Calculated properties

MgPbO<sub>3</sub> (Pm-3m)
functional: LDA
computed band gap: 0.00 eV

rhombohedral Sb (R-3m)
functional: HSE06
computed band gap: 0.00 eV
experiment: Sb (amorphous): band gap 0.1 eV

InGaO<sub>3</sub> (I4/mcm), at 12 GPa
functional: PBE
lattice constant a: 5.344 Å
lattice constant c: 7.340 Å
density: 7.367 g/cm³
mean distance to the nearest neighbour: 1.976 Å
shortest distance from O to its first shell of neighbours: 1.835 Å
longest distance from O to its first shell of neighbours: 2.225 Å

YNbCoAu (Amm2)
functional: PBEsol
formation energy: -0.16 eV per atom

Ta<sub>3</sub>Nb<sub>3</sub>CN<sub>5</sub> (P4mm)
functional: rev-vdW-DF2
volume: 10.9 Å³ per atom

FePt (Pm-3m)
functional: PBEsol
remark: not the ground state
density: 15.26 g/cm³
mean distance to the nearest neighbour: 2.608 Å
lattice constant a: 3.011 Å
mean distance from the Fe site to its 8 nearest neighbours: 2.608 Å
experiment: FePt (tetraferroplatinum, P4/mmm): density 15.07 g/cm³

ordered Al<sub>2</sub>Se<sub>1.5</sub>Te<sub>1.5</sub> (P2/m)
functional: r2SCAN+rVV10
density of states within about 0.2 eV of the Fermi level: 0.107 states/eV per atom

BaBrI (F-43m), at 4 GPa
functional: r²SCAN
volume: 38.6 Å³ per atom

ordered Ta<sub>0.4</sub>Nb<sub>0.6</sub>N (C2/m), at 2 GPa
functional: r²SCAN
density of states within about 0.2 eV of the Fermi level: 0.378 states/eV per atom

ordered W<sub>0.25</sub>Mo<sub>0.75</sub>Te<sub>2</sub> (Pmm2), +1% uniaxial strain along [001]
functional: rev-vdW-DF2
lattice constant a: 3.527 Å
lattice constant b: 14.04 Å
lattice constant c: 6.184 Å
density: 8.092 g/cm³
mean distance to the nearest neighbour: 2.733 Å
shortest distance from Mo to its first shell of neighbours: 2.731 Å

MgIr2Al (Fm-3m)
functional: r²SCAN
lowest optical phonon at the zone centre (negative if imaginary): 156.4 cm⁻¹

SnAsSe, atomically thin sheet, on the lattice of GeAsSe
functional: PBEsol
computed band gap: 1.34 eV

Tl5RbCl5Br (Pmmm), -0.8% biaxial strain in the (001) plane
functional: PET-OMat-S (machine-learned potential)
energy relative to the unstrained cell: 0.377 meV/atom
mean in-plane stress, positive in tension: -0.214 GPa

InHgO (Cmme), at 9 GPa
functional: WC
remark: doubtful
volume: 16.9 Å³ per atom

Pb<sub>3</sub>CdSe<sub>4</sub> (C2/m), +3% biaxial strain in the (100) plane
functional: r²SCAN
longest distance from Se to its first shell of neighbours: 3.287 Å
strain normal to the (100) plane: -3.193 %

t-ZrO<sub>2</sub>, +1.2% uniaxial strain along [110]
functional: LDA
energy relative to the unstrained cell: 2.233 meV/atom
uniaxial stress, positive in tension: 5.526 GPa

rosiaite-type SrSb<sub>2</sub>O<sub>6</sub>
functional: LDA
computed band gap: 2.85 eV
experiment: band gap 5.0 eV (powder, optical)

HgZn4S3Se2 (Cm)
functional: HSE06@PBE
computed band gap: 1.12 eV

VS<sub>2</sub> (P-3m1)
functional: r2SCAN+rVV10
volume: 17.1 Å³ per atom

TaNb3Se6 (Pm), +2% biaxial strain in the (001) plane
functional: GFN1-xTB (tight binding)
volume: 18.6 Å³ per atom

ordered Hf<sub>0.5</sub>Zr<sub>0.5</sub>MoSi (Pmc2<sub>1</sub>), +1.6% biaxial strain in the (001) plane, other dimensions held
functional: PET-OMat-S (machine-learned potential)
energy relative to the unstrained cell: 10.54 meV/atom
mean in-plane stress, positive in tension: 6.090 GPa

W<sub>3</sub>S<sub>4</sub>Se<sub>2</sub>, atomically thin sheet, +1.2% biaxial strain in its plane
functional: PBEsol
electron effective mass: 0.30 electron masses

MnAl<sub>2</sub>Te<sub>4</sub> (Fmm2), -2.4% biaxial strain in the (001) plane
functional: AM05+U
largest spin moment on one atom: 4.485 μB

rock salt CrN (Fm-3m)
functional: r²SCAN
remark: not the ground state
magnetic moment: 1.47 μB per atom

ordered Nb<sub>0.5</sub>Ta<sub>0.5</sub>Si (Pmm2), at 2.5 GPa
functional: PBE
volume: 15.6 Å³ per atom

ordered Sn<sub>0.25</sub>Ge<sub>0.5</sub>Si<sub>0.25</sub>O<sub>2</sub> (Imm2)
functional: r²SCAN
lattice constant a: 6.238 Å
lattice constant b: 6.356 Å
lattice constant c: 5.835 Å
density: 6.030 g/cm³
mean distance to the nearest neighbour: 1.844 Å
shortest distance from Si to its first shell of neighbours: 1.783 Å

TlGaAl<sub>2</sub>Sb<sub>4</sub> (P-4m2)
functional: PET-OMat-S (machine-learned potential)
shear modulus (Hill average): 22.65 GPa
Young's modulus (Hill average): 57.46 GPa
elastic constant C11: 75.08 GPa
elastic constant C12: 17.05 GPa
elastic constant C13: 31.78 GPa
elastic constant C33: 61.00 GPa

Ge3Si7 (R3m)
functional: GFN1-xTB (tight binding)
hole mass (harmonic mean over directions): 0.207 m_e
shear modulus (Hill average): 42.83 GPa
Young's modulus (Hill average): 109.2 GPa
elastic constant C11: 144.5 GPa
elastic constant C12: 52.82 GPa

Pb<sub>2</sub>BiNbO<sub>6</sub> (Amm2)
functional: HSE06@PBE
computed band gap: 2.55 eV

GeS<sub>2</sub> (P6<sub>2</sub>22)
functional: HSE06@PBE
computed band gap: 1.96 eV
experiment: GeS2 (phase not stated): band gap 3.4 eV

B2 RhAl (Pm-3m)
functional: MACE-MPA-0 (machine-learned potential)
bulk modulus: 204 GPa

Sn<sub>2</sub>Si<sub>4</sub>C<sub>3</sub>Ge<sub>3</sub> (Cm), -2.4% biaxial strain in the (010) plane
functional: r²SCAN
longest distance from C to its first shell of neighbours: 2.244 Å
strain normal to the (010) plane: 1.373 %